Calculated properties

Task: estimate the r2SCAN result for cubic BaSnO3 (Pm-3m).
Answer: Hill shear modulus 102.7 GPa, E_Hill 253.3 GPa, Poisson's ratio (Hill) 0.234, aggregate compressional wave velocity V_P 6.422 km/s, polycrystalline shear wave velocity 3.787 km/s and elastic-constant Debye temperature T_D 517.1 K
Measurements on BaSnO3 (Pm-3m) find a shear modulus of 99.9 GPa (polycrystal, 95% dense, ultrasonic pulse-echo), a Young's modulus of 244 GPa (powder, ultrasonic pulse-echo), a Poisson's ratio of 0.22 (ceramic, 298 K, 95% dense, derived from measured E and G), a longitudinal speed of sound of 6150 m/s (cubic perovskite), a transverse speed of sound of 3814 m/s (ceramic, 95% dense, ultrasonic pulse-echo) and a Debye temperature of 497 K (cubic, single crystal, calorimetric).

Task: estimate the PBEsol result for a (10-10) slab of GdPdSb (ca. 8 Å thick, outermost palladium exchanged for nickel).
Answer: density of electronic states g(E) within roughly 0.2 eV on either side of the Fermi level 0.334 states/eV per atom, spin polarization near E_F 14.94 % and largest on-site spin moment 6.963 μB

Q: What does optB88-vdW give for the (110) surface of TaNb2W3 (P4/mmm) (9.1 Å film)?
A: The density of electronic states g(E) within roughly 0.2 eV on either side of the Fermi level is 0.803 states/eV per atom.

Q: What does r2SCAN+D3(BJ) give for iodine on the selenium site (site 3 of 4) in 6R-TaSe2 (1 out of 16)?
A: The substitution energy is 0.14 eV.

Q: What does PET-MAD-S 1.6 (machine-learned potential) give for the (10-10) surface of HCoO2 (R-3m) (4.1 Å film)?
A: The surface energy σ is 2.35 J/m2.

Task: estimate the PET-OMat-S (machine-learned potential) result for the (010) surface of LuSeO3F (P21/m) (3.4 Å film).
Answer: surface energy σ 0.55 J/m2

Task: estimate the PBEsol result for sulfur on the oxygen site in K2H6PbO6 (R-3) (1 out of 24) (remark: doubtful: the cell isn't fully relaxed).
Answer: substitution energy 2.28 eV

Q: What does LAK give for the (11-20) surface of B2PSb (R3m) (8.6 Å film)?
A: The computed band gap is 0.53 eV.

Q: What does LDA give for MgAg3Zn3 (P6_3/m)?
A: The density of electronic states g(E) within roughly 0.4 eV on either side of the Fermi level is 0.261 states/eV per atom.

Q: What does r2SCAN give for Ga2Al3InN6 (P1)?
A: The volume per atom is 11.5 Å^3/atom.

Task: estimate the MACE-MPA-0 (machine-learned potential) result for a (1 0 1)-oriented surface of Zr5AgIn4 (P4/mmm) (slab thickness = 9.2 Å).
Answer: surface energy σ 1.43 J/m2

Task: estimate the PBEsol result for LaCu2SnSb (P4/nmm).
Answer: density of electronic states g(E) within roughly 0.2 eV on either side of the Fermi level 0.149 states/eV per atom

Task: estimate the r2SCAN result for the (0001) surface of TiCo3 (P63/mmc) (6.2 Å film) (remark: doubtful).
Answer: WF 4.97 eV

Q: What does r2SCAN give for the (11-20) surface of CdHg2ZnS4 (P3m1) (10.1 Å film)?
A: The electron affinity χ is 4.51 eV.

Task: estimate the WC result for a neutral fluorine monovacancy in AgVF6 (R-3) (supercell of 32 atoms).
Answer: computed width of the largest electronic gap close to E_F 0.970 eV and computed E_gap (HOMO-LUMO) 0.000 eV

Q: What does r2SCAN give for yttrium on the hafnium site in m-HfO2 (with 25% yttrium)?
A: The total spin moment m_s of the cell is 1 μB and the largest on-site spin moment is 0.247 μB.

Q: What does DSH give for La3GaAl4O12 (Cm)?
A: The computed band gap is 6.89 eV.

Q: What does PBEsol give for the (110) surface of Ta2NbRu3 (P4/mmm) (4.3 Å film)?
A: The WF is 4.47 eV.

Q: What does PBEsol give for a (1 0 0)-oriented surface of Sr2Fe2OSe2F2 (I4/mmm) (slab thickness = 4.0 Å)?
A: The ⟨d_NN⟩ is 2.290 Å, the z_max − z_min of the slab's atomic positions is 4.534 Å and the shortest nearest-neighbor distance is 2.011 Å.

Task: estimate the HSE06 result for a neutral platinum monovacancy in a sheet of AcPtI (supercell of 24 atoms).
Answer: ionisation energy 4.44 eV

Task: estimate the r2SCAN result for chlorine on the phosphorus site in Ni3P (P1) (1 out of 8).
Answer: cell length a 4.346 Å, cell length b 6.660 Å, lattice parameter c 6.670 Å, average distance from the impurity site to the 9 nearest atoms 2.410 Å and change in cell volume per atom 1.674 %

Task: estimate the r2SCAN result for neutral interstitial hydrogen in FrLiPo (P4/nmm) (supercell of 24 atoms).
Answer: maximum change in position of a host atom 0.049 Å

Task: estimate the HSE06 result for a neutral Ga vacancy (site 2 of 3) in In4Ga3AlP8 (Pm) (32-atom cell) (remark: doubtful).
Answer: computed width of the largest electronic gap close to E_F 1.385 eV, total spin moment m_s of the cell 0.499 μB and largest on-site spin moment 0.100 μB

Task: estimate the WC result for a (1 1 0)-oriented surface of MgY5Sc4 (P4/mmm) (slab thickness = 4.9 Å).
Answer: WF 2.17 eV

Q: What does r2SCAN+rVV10 give for phosphorus on the nitrogen site in CrNbCN (P4/mmm) (1 out of 8)?
A: The substitution energy is 2.68 eV.

Q: What does HSE06 give for a (1 1 0)-oriented surface of V5Sb4 (I4/m) (slab thickness = 6.9 Å)?
A: The WF is 4.50 eV.

Q: What does PET-OMAD-S (machine-learned potential) give for HfTi3Ge2 (Fmm2)?
A: The Hill shear modulus is 56.62 GPa, the E_Hill is 147.5 GPa, the single-crystal elastic constant C11 is 156.5 GPa, the single-crystal elastic constant C12 is 123.0 GPa, the single-crystal elastic constant C13 is 76.74 GPa and the single-crystal elastic constant C33 is 258.9 GPa.

Task: estimate the HISS result for the (010) surface of NaNiO2 (P21/c) (7.5 Å film).
Answer: net spin moment 0.25 μ_B/atom

Q: What does HSE06 give for CoIrPt2Si2 (P-4m2)?
A: The density of electronic states g(E) within roughly 0.4 eV on either side of the Fermi level is 0.368 states/eV per atom.

Task: estimate the LAK result for a (0 1 0)-oriented surface of Mo2RuTe4 (P-1) (slab thickness = 13.9 Å).
Answer: ionisation energy 4.76 eV

Task: estimate the r2SCAN result for a (1 1 1)-oriented surface of Ca2Rh (Fm-3m) (slab thickness = 7.9 Å).
Answer: surface energy σ 0.59 J/m2

Task: estimate the HSE06 result for antimony on the selenium site in GdCuOSe (P4/nmm) (1 out of 8).
Answer: computed width of the largest electronic gap close to E_F 1.589 eV, computed E_gap (HOMO-LUMO) 0.000 eV and largest on-site spin moment 6.848 μB